Relaxed structures from a DFT study of vanadium (V, which isn't a vacancy) on Nb's site in Nb2O5 (C2/c)

They can include metastable forms and reference structures, such as a clean host or a free molecule. Learned potentials proposed many of the starting structures, and made any amorphous part.

A periodic cell (Nb47O120V, charge -1, atomic moments summing to 0.9 μB), relaxed in r2SCAN with forces of up to 0.11 eV/Å left:
168
Lattice="-12.7944 0 -0.0595 -3.5454 7.3394 -10.813 -3.5454 -7.3394 -10.813" pbc="T T T"
O -17.429 -0.35 -20.989
O -7.365 0.507 -20.255
O -10.237 -0.373 -19.629
O -12.774 0.289 -19.128
O -15.616 -0.285 -18.757
O -11.758 -2.083 -18.259
O -18.142 0.372 -18.318
Nb -9.952 -1.16 -17.6
Nb -6.366 -1.144 -17.61
O -8.165 -0.446 -17.586
Nb -16.361 1.262 -17.636
Nb -12.78 1.283 -17.599
O -14.57 1.995 -17.614
O -17.371 -2.074 -16.977
O -17.368 2.811 -16.962
O -10.978 0.367 -16.927
O -7.085 -2.709 -16.419
O -13.498 -0.272 -16.437
O -7.096 2.163 -16.417
O -9.95 -2.162 -16.068
O -16.351 0.287 -16.09
O -9.94 2.721 -16.048
O -12.468 -2.806 -15.562
O -6.073 -0.357 -15.539
O -12.475 2.101 -15.546
O -8.87 -4.427 -14.898
Nb -10.653 -3.702 -14.899
Nb -7.08 -3.699 -14.896
O -15.277 -1.987 -14.916
Nb -17.061 -1.256 -14.929
Nb -13.488 -1.263 -14.91
O -8.885 0.461 -14.88
Nb -10.675 1.192 -14.883
Nb -7.098 1.181 -14.882
O -15.277 2.909 -14.902
Nb -17.067 3.626 -14.923
Nb -13.5 3.657 -14.879
O -5.279 -2.803 -14.215
O -11.691 -0.361 -14.233
O -5.291 2.082 -14.209
O -11.674 4.532 -14.229
O -14.209 -4.638 -13.714
O -7.806 -2.167 -13.722
O -14.209 0.274 -13.739
O -7.809 2.725 -13.711
O -14.186 5.178 -13.692
O -17.045 -5.171 -13.393
O -10.654 -2.719 -13.361
O -17.052 -0.278 -13.389
O -17.056 4.609 -13.386
O -10.658 2.171 -13.347
O -13.185 -2.1 -12.859
O -6.768 -4.529 -12.843
O -6.78 0.357 -12.833
O -13.174 2.805 -12.85
O -6.779 5.254 -12.834
Nb -11.354 -6.074 -12.201
Nb -7.785 -6.07 -12.171
O -9.57 -5.34 -12.201
Nb -14.177 -3.642 -12.187
Nb -4.976 -3.636 -12.161
O -15.969 -2.937 -12.192
Nb -11.372 -1.188 -12.186
Nb -7.802 -1.19 -12.182
O -9.587 -0.459 -12.182
Nb -14.199 1.264 -12.207
Nb -4.979 1.264 -12.164
O -15.986 1.987 -12.214
Nb -11.377 3.724 -12.179
Nb -7.802 3.716 -12.178
O -9.586 4.439 -12.185
Nb -14.209 6.212 -12.159
Nb -4.976 6.152 -12.165
O -12.383 -4.53 -11.539
O -5.989 -2.083 -11.514
O -12.396 0.358 -11.538
O -6 2.807 -11.513
O -12.395 5.257 -11.542
O -8.51 -2.729 -11.024
O -14.914 -0.284 -11.047
O -8.522 2.164 -11.021
O -14.929 4.616 -11.046
O -8.513 7.066 -11.024
O -14.869 -5.223 -10.949
O -11.343 -7.04 -10.666
O -11.37 -2.175 -10.66
O -11.367 2.726 -10.651
O -4.963 -4.62 -10.635
O -4.969 0.278 -10.632
O -4.968 5.172 -10.627
O -13.884 -2.815 -10.16
O -13.891 2.08 -10.166
O -7.473 -5.255 -10.147
O -7.489 -0.363 -10.138
O -7.501 4.531 -10.136
Nb -5.572 -6.209 -9.464
V -14.855 -6.072 -9.505
O -10.289 -4.443 -9.496
Nb -12.086 -3.743 -9.484
Nb -8.491 -3.744 -9.501
O -3.9 -1.994 -9.463
Nb -14.908 -1.274 -9.513
Nb -5.688 -1.271 -9.467
O -10.301 0.453 -9.492
Nb -12.087 1.182 -9.494
Nb -8.514 1.178 -9.487
O -3.912 2.902 -9.464
Nb -14.918 3.628 -9.52
Nb -5.697 3.635 -9.464
O -10.326 5.4 -9.515
Nb -12.162 6.122 -9.508
Nb -8.539 6.083 -9.487
O -13.097 -5.268 -8.859
O -6.705 -2.808 -8.82
O -13.106 -0.363 -8.848
O -6.714 2.084 -8.818
O -13.118 4.529 -8.843
O -2.806 -4.642 -8.317
O -9.226 -2.177 -8.33
O -2.834 0.275 -8.299
O -9.238 2.724 -8.327
O -2.848 5.165 -8.299
O -12.075 -2.733 -7.959
O -12.08 2.168 -7.961
O -5.672 -5.177 -7.936
O -5.679 -0.276 -7.937
O -5.685 4.608 -7.927
O -14.597 -2.09 -7.48
O -14.604 2.805 -7.472
O -8.209 -4.527 -7.443
O -8.203 0.36 -7.444
Nb -6.38 -3.653 -6.786
Nb -2.819 -3.661 -6.803
O -4.607 -2.911 -6.779
Nb -12.793 -1.191 -6.804
Nb -9.216 -1.199 -6.8
O -11.007 -0.466 -6.801
Nb -6.402 1.266 -6.775
Nb -2.828 1.263 -6.765
O -4.614 1.99 -6.77
Nb -12.803 3.723 -6.81
Nb -9.229 3.715 -6.795
O -11.014 4.438 -6.796
O -13.819 0.358 -6.156
O -7.416 -2.095 -6.125
O -7.425 2.81 -6.127
O -9.951 -2.715 -5.612
O -3.55 -0.277 -5.602
O -9.947 2.174 -5.622
O -12.791 -2.167 -5.264
O -12.798 2.73 -5.277
O -6.392 0.279 -5.243
O -2.521 -2.807 -4.718
O -8.912 -0.36 -4.746
O -2.518 2.086 -4.725
O -5.325 -1.992 -4.073
Nb -7.113 -1.274 -4.084
Nb -3.538 -1.268 -4.072
O -11.723 0.459 -4.11
Nb -13.51 1.181 -4.114
Nb -9.934 1.177 -4.095
O -1.736 -0.362 -3.401
O -8.133 2.095 -3.437
O -4.244 0.274 -2.891
O -7.1 -0.275 -2.555
O -9.619 0.374 -2.052
O -12.454 -0.441 -1.43
O -2.432 0.362 -0.691

A periodic cell (Nb47O120V, charge +1, atomic moments summing to 0.8 μB), relaxed in r2SCAN:
168
Lattice="-12.7944 0 -0.0595 -3.5454 7.3394 -10.813 -3.5454 -7.3394 -10.813" pbc="T T T"
O -17.473 -0.242 -20.929
O -7.292 0.549 -20.261
O -10.216 -0.357 -19.644
O -12.759 0.283 -19.141
O -15.597 -0.266 -18.783
O -11.74 -2.08 -18.259
O -18.123 0.349 -18.314
Nb -9.941 -1.174 -17.583
Nb -6.368 -1.158 -17.593
O -8.155 -0.441 -17.595
Nb -16.347 1.254 -17.632
Nb -12.769 1.273 -17.609
O -14.559 1.992 -17.627
O -17.366 -2.087 -16.968
O -17.362 2.798 -16.959
O -10.968 0.363 -16.931
O -13.49 -0.275 -16.451
O -7.086 -2.712 -16.412
O -7.094 2.158 -16.418
O -9.934 -2.164 -16.051
O -16.334 0.271 -16.095
O -9.936 2.721 -16.054
O -12.459 -2.805 -15.56
O -12.465 2.091 -15.561
O -6.061 -0.357 -15.539
O -8.87 -4.434 -14.887
Nb -10.654 -3.708 -14.89
Nb -7.083 -3.705 -14.888
O -15.268 -1.993 -14.913
Nb -17.051 -1.263 -14.921
Nb -13.483 -1.261 -14.921
O -8.879 0.454 -14.879
Nb -10.664 1.186 -14.883
Nb -7.093 1.178 -14.878
O -15.27 2.904 -14.915
Nb -17.06 3.622 -14.923
Nb -13.487 3.633 -14.909
O -5.277 -2.805 -14.207
O -11.685 -0.361 -14.231
O -5.289 2.085 -14.209
O -11.69 4.543 -14.232
O -14.21 -4.646 -13.7
O -7.801 -2.172 -13.716
O -14.202 0.275 -13.747
O -7.809 2.722 -13.716
O -14.215 5.184 -13.738
O -17.041 -5.171 -13.388
O -10.653 -2.723 -13.354
O -17.045 -0.275 -13.389
O -10.661 2.182 -13.353
O -17.048 4.612 -13.391
O -13.183 -2.099 -12.866
O -13.179 2.816 -12.861
O -6.765 -4.534 -12.838
O -6.774 0.355 -12.836
O -6.776 5.248 -12.84
Nb -11.353 -6.077 -12.206
Nb -7.778 -6.075 -12.179
O -9.571 -5.35 -12.183
Nb -14.168 -3.618 -12.196
Nb -4.969 -3.632 -12.166
O -15.965 -2.934 -12.19
Nb -11.36 -1.183 -12.189
Nb -7.793 -1.188 -12.181
O -9.581 -0.458 -12.179
Nb -14.196 1.266 -12.218
Nb -4.974 1.265 -12.161
O -15.981 1.992 -12.216
Nb -11.38 3.729 -12.189
Nb -7.803 3.711 -12.185
O -9.591 4.442 -12.185
Nb -4.976 6.148 -12.169
Nb -14.213 6.178 -12.215
O -12.405 -4.55 -11.533
O -5.988 -2.09 -11.512
O -12.393 0.358 -11.542
O -5.997 2.808 -11.512
O -12.414 5.278 -11.523
O -8.507 -2.737 -11.022
O -14.913 -0.278 -11.05
O -8.518 2.17 -11.02
O -14.917 4.659 -11.027
O -8.506 7.063 -11.02
O -14.903 -5.221 -10.915
O -11.369 -7.06 -10.667
O -11.373 -2.187 -10.667
O -11.371 2.734 -10.662
O -4.948 -4.624 -10.635
O -4.965 0.275 -10.631
O -4.959 5.178 -10.625
O -13.883 -2.82 -10.168
O -13.886 2.095 -10.172
O -7.448 -5.263 -10.129
O -7.486 -0.364 -10.138
O -7.488 4.535 -10.14
Nb -5.607 -6.171 -9.468
V -14.872 -6.14 -9.532
O -10.291 -4.452 -9.498
Nb -12.078 -3.739 -9.497
Nb -8.493 -3.734 -9.495
O -3.897 -1.999 -9.462
Nb -14.914 -1.266 -9.518
Nb -5.686 -1.267 -9.464
O -10.298 0.457 -9.496
Nb -12.08 1.183 -9.503
Nb -8.508 1.181 -9.489
O -3.901 2.9 -9.47
Nb -14.917 3.633 -9.515
Nb -5.689 3.631 -9.466
O -10.298 5.367 -9.488
Nb -12.074 6.086 -9.504
Nb -8.496 6.084 -9.485
O -13.145 -5.268 -8.869
O -6.702 -2.812 -8.818
O -13.107 -0.361 -8.849
O -6.708 2.088 -8.816
O -13.113 4.557 -8.846
O -2.752 -4.693 -8.305
O -9.221 -2.185 -8.329
O -2.832 0.267 -8.292
O -9.229 2.723 -8.324
O -2.845 5.156 -8.289
O -12.078 -2.735 -7.97
O -12.078 2.179 -7.974
O -5.655 -5.175 -7.947
O -5.677 -0.277 -7.933
O -5.679 4.618 -7.934
O -14.589 -2.111 -7.486
O -14.594 2.804 -7.479
O -8.186 -4.537 -7.445
O -8.2 0.358 -7.445
Nb -2.815 -3.676 -6.796
Nb -6.389 -3.63 -6.773
O -4.597 -2.928 -6.792
Nb -12.79 -1.188 -6.807
Nb -9.217 -1.19 -6.803
O -11.007 -0.464 -6.806
Nb -6.4 1.265 -6.771
Nb -2.83 1.265 -6.761
O -4.611 1.993 -6.769
Nb -12.79 3.713 -6.801
Nb -9.219 3.717 -6.795
O -11.007 4.441 -6.799
O -13.819 0.353 -6.155
O -7.414 -2.087 -6.122
O -7.421 2.809 -6.119
O -9.942 -2.723 -5.628
O -3.547 -0.277 -5.602
O -9.945 2.179 -5.622
O -12.787 -2.178 -5.276
O -12.788 2.721 -5.273
O -6.392 0.28 -5.238
O -8.914 -0.36 -4.752
O -2.517 -2.814 -4.738
O -2.512 2.087 -4.724
O -5.327 -1.994 -4.079
Nb -7.111 -1.267 -4.081
Nb -3.538 -1.276 -4.077
O -11.722 0.454 -4.108
Nb -13.508 1.178 -4.105
Nb -9.935 1.179 -4.099
O -1.739 -0.364 -3.403
O -8.136 2.089 -3.421
O -4.246 0.27 -2.895
O -7.099 -0.277 -2.545
O -9.622 0.362 -2.047
O -12.45 -0.442 -1.423
O -2.427 0.361 -0.691

A periodic cell (Nb47O120V, charge +3, atomic moments summing to 0.9 μB), relaxed in r2SCAN with forces of up to 0.12 eV/Å left:
168
Lattice="-12.7944 0 -0.0595 -3.5454 7.3394 -10.813 -3.5454 -7.3394 -10.813" pbc="T T T"
O -17.476 -0.208 -20.879
O -7.304 0.6 -20.394
V -18.056 1.101 -19.863
O -10.217 -0.38 -19.648
O -12.728 0.307 -19.165
O -15.602 -0.265 -18.728
O -18.118 0.346 -18.276
O -11.732 -2.07 -18.249
Nb -9.924 -1.202 -17.578
O -8.134 -0.446 -17.615
Nb -12.676 1.273 -17.624
O -14.464 2.049 -17.555
Nb -6.426 -1.317 -17.479
Nb -16.176 1.262 -17.503
O -17.318 2.765 -16.993
O -17.346 -2.082 -16.938
O -10.944 0.371 -16.935
O -13.496 -0.263 -16.507
O -7.057 2.137 -16.465
O -7.122 -2.778 -16.399
O -9.914 2.755 -16.058
O -9.909 -2.161 -16.037
O -16.265 0.276 -15.991
O -12.445 -2.766 -15.554
O -12.43 2.097 -15.555
O -6.034 -0.37 -15.528
Nb -13.489 -1.206 -14.962
O -8.892 -4.445 -14.859
Nb -10.687 -3.697 -14.872
O -15.245 -1.993 -14.869
Nb -17.049 -1.289 -14.885
O -8.848 0.47 -14.888
Nb -10.616 1.238 -14.889
Nb -7.06 1.194 -14.901
O -15.259 2.908 -14.926
Nb -17.047 3.629 -14.927
Nb -13.469 3.623 -14.916
Nb -7.111 -3.78 -14.816
O -5.278 -2.836 -14.187
O -11.651 -0.34 -14.23
O -5.269 2.076 -14.218
O -11.69 4.557 -14.225
O -14.172 0.326 -13.784
O -14.243 -4.646 -13.652
O -7.79 -2.16 -13.724
O -7.796 2.731 -13.744
O -14.22 5.172 -13.739
O -17.073 -5.206 -13.357
O -17.048 -0.306 -13.351
O -17.068 4.604 -13.394
O -10.657 -2.692 -13.346
O -10.638 2.195 -13.344
O -13.172 -2.013 -12.927
O -13.168 2.834 -12.857
O -6.794 5.251 -12.857
O -6.812 -4.548 -12.831
O -6.758 0.374 -12.845
Nb -11.277 -1.061 -12.265
Nb -11.398 -6.116 -12.177
Nb -7.849 -6.125 -12.23
O -9.632 -5.361 -12.184
Nb -4.969 -3.644 -12.17
Nb -14.088 -3.477 -12.249
Nb -7.723 -1.178 -12.194
O -9.533 -0.399 -12.16
Nb -14.186 1.281 -12.226
Nb -4.959 1.282 -12.162
O -15.968 2 -12.22
Nb -11.382 3.745 -12.174
Nb -7.807 3.698 -12.198
O -9.588 4.446 -12.182
Nb -14.224 6.139 -12.215
Nb -5.013 6.146 -12.175
O -15.954 -3.031 -12.107
O -12.367 0.389 -11.565
O -12.575 -4.615 -11.485
O -5.985 -2.076 -11.523
O -5.991 2.817 -11.518
O -12.408 5.294 -11.476
O -14.884 -0.304 -11.086
O -8.53 -2.701 -11.024
O -8.515 2.175 -11.022
O -14.91 4.657 -11.007
O -8.522 7.047 -11.024
O -11.409 -2.151 -10.725
O -11.369 2.745 -10.652
O -11.388 -7.066 -10.617
O -5.043 -4.594 -10.611
O -4.963 0.298 -10.622
O -4.976 5.194 -10.62
O -15.829 -6.019 -10.489
O -13.959 -2.891 -10.185
O -13.885 2.088 -10.173
O -7.569 -5.248 -10.097
O -7.48 -0.35 -10.13
O -7.485 4.529 -10.14
Nb -12.048 -3.592 -9.581
Nb -5.92 -6.047 -9.499
O -10.32 -4.422 -9.516
O -3.902 -1.977 -9.467
Nb -14.926 -1.247 -9.525
Nb -5.684 -1.227 -9.454
O -10.297 0.466 -9.497
Nb -12.08 1.19 -9.493
Nb -8.508 1.194 -9.486
O -3.889 2.912 -9.459
Nb -14.896 3.622 -9.499
Nb -5.678 3.624 -9.468
Nb -12.029 6.056 -9.454
Nb -8.481 6.058 -9.484
Nb -8.571 -3.585 -9.441
O -10.281 5.33 -9.436
O -13.104 -0.372 -8.871
O -13.049 -5.313 -8.823
O -6.709 -2.793 -8.821
O -6.707 2.091 -8.809
O -13.103 4.556 -8.827
O -15.507 -4.704 -8.431
O -9.262 -2.12 -8.31
O -2.832 0.287 -8.316
O -9.23 2.731 -8.312
O -2.826 5.176 -8.272
O -12.088 -2.727 -7.991
O -12.081 2.17 -7.956
O -5.685 -5.194 -7.925
O -5.681 -0.275 -7.905
O -5.67 4.606 -7.926
O -14.594 -2.111 -7.5
O -14.601 2.813 -7.464
O -8.169 -4.49 -7.446
O -8.207 0.381 -7.424
Nb -2.79 -3.687 -6.825
Nb -6.385 -3.572 -6.77
O -4.566 -2.945 -6.832
Nb -12.823 -1.174 -6.808
O -11.029 -0.439 -6.806
Nb -6.405 1.282 -6.753
Nb -2.838 1.266 -6.769
O -4.614 1.998 -6.76
Nb -12.787 3.698 -6.778
Nb -9.222 3.719 -6.783
O -11.012 4.442 -6.774
Nb -9.249 -1.122 -6.741
O -13.83 0.36 -6.156
O -7.409 -2.055 -6.112
O -7.427 2.825 -6.097
O -9.929 -2.697 -5.617
O -3.551 -0.296 -5.628
O -9.951 2.208 -5.584
O -12.797 -2.17 -5.285
O -6.403 0.305 -5.213
O -12.805 2.719 -5.242
O -2.515 -2.843 -4.778
O -8.925 -0.332 -4.738
O -2.536 2.067 -4.708
O -5.337 -1.992 -4.093
Nb -7.11 -1.25 -4.068
Nb -3.529 -1.306 -4.114
O -11.734 0.447 -4.107
Nb -13.517 1.164 -4.095
Nb -9.964 1.204 -4.06
O -1.769 -0.377 -3.423
O -8.162 2.118 -3.378
O -4.304 0.267 -2.949
O -7.13 -0.279 -2.509
O -9.652 0.352 -2.032
O -12.467 -0.481 -1.441
O -2.478 0.372 -0.722

A periodic cell (Nb19O50V, charge +2), relaxed in r2SCAN with forces of up to 0.68 eV/Å left:
70
Lattice="6.3972 -7.3394 0.0298 -7.8231 -2.4465 5.3619 -4.9713 -7.3394 -5.4214" pbc="T T T"
O -5.196 -6.824 -4.199
V -3.527 -6.203 -4.179
Nb -0.642 -13.516 -4.073
Nb -3.483 -11.029 -4.098
O -1.727 -15.035 -3.423
O -1.725 -10.139 -3.427
O -4.208 -9.46 -2.899
O -0.686 -12.519 -2.555
O -7.094 -10.035 -2.547
O -0.89 -7.591 -2.532
O -4.132 -5.344 -2.483
O 3.135 -9.53 -2.068
O -3.439 -6.598 -2.058
O -3.21 -11.866 -2.032
O 0.432 -10.353 -1.488
Nb -4.234 -13.359 -1.354
Nb -1.424 -10.975 -1.367
Nb -7.834 -8.513 -1.406
O -6.055 -7.749 -1.411
Nb -1.335 -6.007 -1.38
O -6.027 -12.678 -1.344
Nb -4.357 -8.629 -1.293
Nb 2.2 -6.088 -1.327
O 0.413 -5.3 -1.316
Nb 2.184 -10.954 -1.113
O -2.442 -9.395 -0.755
O -2.485 -14.313 -0.713
O -8.868 -11.842 -0.713
O 3.95 -7.005 -0.694
O -2.398 -4.516 -0.65
O -5.042 -10.094 -0.25
O 1.407 -7.603 -0.18
O 1.416 -2.692 -0.192
O -4.991 -14.935 -0.068
O -5.015 -5.166 -0.123
O -7.803 -14.398 0.131
O -7.846 -9.484 0.147
O -1.453 -7.057 0.114
O -1.442 -11.951 0.154
O -1.436 -2.171 0.17
O -10.411 -10.044 0.638
O -3.952 -7.715 0.638
O -3.968 -2.816 0.627
O -3.969 -12.585 0.661
O 2.499 -5.244 0.7
O -6.778 -11.748 1.342
Nb -8.55 -11.03 1.28
O -0.349 -9.328 1.296
Nb -2.135 -8.589 1.318
O -6.766 -6.916 1.326
Nb -8.555 -6.202 1.297
Nb -4.976 -11.069 1.368
Nb 1.398 -8.522 1.389
Nb -4.986 -6.2 1.373
O -0.304 -4.436 1.415
Nb -2.066 -3.737 1.37
O -9.608 -7.691 1.93
O -3.191 -10.137 1.963
O -3.159 -5.228 2.006
O -5.699 -9.518 2.494
O -5.71 -4.619 2.481
O 0.668 -7.069 2.553
O -2.127 -7.582 2.838
O -8.544 -5.179 2.82
O -4.652 -2.078 3.34
O -4.638 -6.972 3.369
Nb -2.819 -11 4.008
O -1.081 -10.229 3.999
Nb -2.844 -6.054 4.034
Nb -5.688 -3.617 3.986

A periodic cell (Nb19O50V, charge +2), relaxed in r2SCAN with forces of up to 0.59 eV/Å left:
70
Lattice="6.3972 -7.3394 0.0298 -7.8231 -2.4465 5.3619 -4.9713 -7.3394 -5.4214" pbc="T T T"
Nb -0.815 -13.398 -4.053
Nb -3.577 -10.966 -4.059
O -5.06 -6.161 -3.504
O -1.671 -15.052 -3.44
O -1.753 -10.132 -3.392
O 1.961 -12.245 -3.008
O -4.289 -9.46 -2.941
O -7.122 -10.075 -2.579
O -0.85 -12.512 -2.484
O -0.669 -7.607 -2.541
O 3.145 -9.568 -2.054
O -3.27 -11.828 -2.013
O -3.149 -7.008 -2.001
Nb -4.218 -13.369 -1.368
O -6.029 -12.74 -1.362
O 0.378 -10.3 -1.43
Nb -7.809 -8.528 -1.407
Nb -4.239 -8.461 -1.39
O -6.039 -7.789 -1.39
Nb 2.142 -6.09 -1.36
O 0.374 -5.364 -1.36
Nb -1.453 -10.919 -1.347
Nb -1.411 -6.135 -1.323
Nb 2.138 -10.982 -1.229
O -2.45 -14.322 -0.728
O -8.882 -11.864 -0.732
O -2.454 -9.406 -0.701
O 3.975 -6.993 -0.655
O -2.461 -4.579 -0.728
O -5.005 -5.26 -0.257
O -4.902 -15.073 -0.16
O -4.963 -10.064 -0.239
O 1.444 -7.617 -0.171
O 1.414 -2.715 -0.2
O -7.807 -14.406 0.138
O -7.858 -9.518 0.128
O -1.431 -11.925 0.191
O -1.386 -7.071 0.227
O -1.468 -2.189 0.169
O -3.958 -12.627 0.642
O -4.01 -2.87 0.573
O -10.405 -10.082 0.676
O -3.937 -7.721 0.679
O 2.463 -5.237 0.737
V -11.051 -8.539 1.223
O -6.754 -11.8 1.291
Nb -8.504 -11.063 1.301
Nb -4.966 -11.046 1.281
O -0.35 -9.346 1.325
O -6.757 -6.92 1.315
Nb -4.966 -6.184 1.323
Nb -8.493 -6.115 1.275
Nb -2.119 -3.741 1.323
Nb -2.148 -8.617 1.367
Nb 1.404 -8.571 1.376
O -0.351 -4.461 1.357
O -9.608 -7.693 1.913
O -3.172 -10.179 1.997
O -3.186 -5.26 1.984
O -5.677 -9.555 2.492
O 0.735 -7.072 2.527
O -5.715 -4.616 2.461
O -8.525 -5.192 2.835
O -2.134 -7.626 2.888
O -4.654 -2.094 3.332
O -4.655 -6.99 3.37
Nb -2.861 -10.981 4.018
Nb -2.866 -6.069 4.027
Nb -5.684 -3.628 3.98
O -1.096 -10.259 4.096

A periodic cell (Nb19O50V, charge +2), relaxed in r2SCAN with forces of up to 0.38 eV/Å left:
70
Lattice="6.3972 -7.3394 0.0298 -7.8231 -2.4465 5.3619 -4.9713 -7.3394 -5.4214" pbc="T T T"
Nb -3.533 -10.974 -4.155
Nb -0.742 -13.448 -4.065
O -5.269 -6.784 -3.933
V -3.722 -6.108 -3.559
O -1.733 -14.992 -3.393
O -1.775 -10.066 -3.445
O 2.16 -11.917 -2.936
O -4.288 -9.474 -2.944
O -0.731 -12.436 -2.55
O -7.094 -10.038 -2.544
O -0.733 -7.582 -2.514
O -3.233 -11.782 -2.104
O 3.158 -9.435 -2.015
O -3.296 -6.954 -2.016
Nb -4.142 -13.247 -1.405
Nb -7.842 -8.514 -1.418
Nb 2.191 -6.076 -1.368
O -6.004 -12.784 -1.304
Nb -1.391 -10.913 -1.349
O 0.401 -10.205 -1.348
Nb -4.309 -8.609 -1.35
O -6.065 -7.796 -1.344
Nb -1.343 -6.03 -1.338
O 0.404 -5.307 -1.284
Nb 2.17 -10.897 -1.212
O -2.542 -14.319 -0.698
O -8.878 -11.835 -0.734
O -2.473 -9.402 -0.734
O 3.953 -6.965 -0.681
O -2.442 -4.519 -0.684
O -4.999 -10.14 -0.25
O -4.975 -5.193 -0.268
O 1.396 -2.686 -0.274
O 1.426 -7.572 -0.166
O -7.8 -14.402 0.126
O -1.503 -11.947 0.125
O -7.913 -9.475 0.146
O -10.824 -8.743 0.144
O -1.453 -7.062 0.178
O -1.419 -2.152 0.174
O -3.957 -2.782 0.634
O -4.034 -12.699 0.652
O -10.522 -10.086 0.652
O -3.974 -7.719 0.657
O 2.47 -5.206 0.694
O -6.76 -11.772 1.342
Nb -4.953 -11.064 1.344
Nb -8.489 -11.014 1.306
O -0.365 -9.326 1.308
Nb -2.152 -8.577 1.335
O -6.773 -6.874 1.297
Nb -8.583 -6.221 1.329
Nb -4.982 -6.167 1.288
Nb -2.109 -3.708 1.346
Nb 1.383 -8.543 1.372
O -0.334 -4.421 1.38
O -3.199 -10.148 1.956
O -3.172 -5.225 1.983
O -9.569 -7.681 2.092
O -5.717 -4.599 2.41
O -5.712 -9.516 2.465
O 0.692 -7.088 2.604
O -8.551 -5.132 2.797
O -2.152 -7.598 2.865
O -4.657 -6.96 3.342
O -4.625 -2.104 3.292
Nb -5.698 -3.613 3.924
Nb -2.828 -10.964 4.022
O -1.083 -10.209 3.983
Nb -2.86 -6.046 4.027
